PET-OMat-S (machine-learned potential) gives In3Al3As4Sb2 (Cm) an elastic Debye temperature of 257.1 K.
DFT-r2SCAN predicts that SrCaSbI (R3m) has a lowest optical phonon at the zone centre (negative if imaginary) of 49.48 cm⁻¹, a mean lattice thermal conductivity at 300 K of 0.854 W/(m K), a lattice thermal conductivity across the c axis at 300 K of 0.942 W/(m K), a lattice thermal conductivity along the c axis at 300 K of 0.678 W/(m K) and a mean lattice thermal conductivity at 300 K with a single isotope of each element of 0.859 W/(m K).
optB86b-vdW predicts that Sr2Fe2OS2Cl2 (I4/mmm) has a magnetic moment of 0.89 μB per atom.
DFT-HSE06 gives SnGe3S4 (Pm) (+2.4% biaxial strain in the (001) plane) a calculated band gap of 1.74 eV. In the lab, Ge0.75Sn0.25S (Pnma) shows a band gap of 1.4 eV (nanostructure, diffuse reflectance).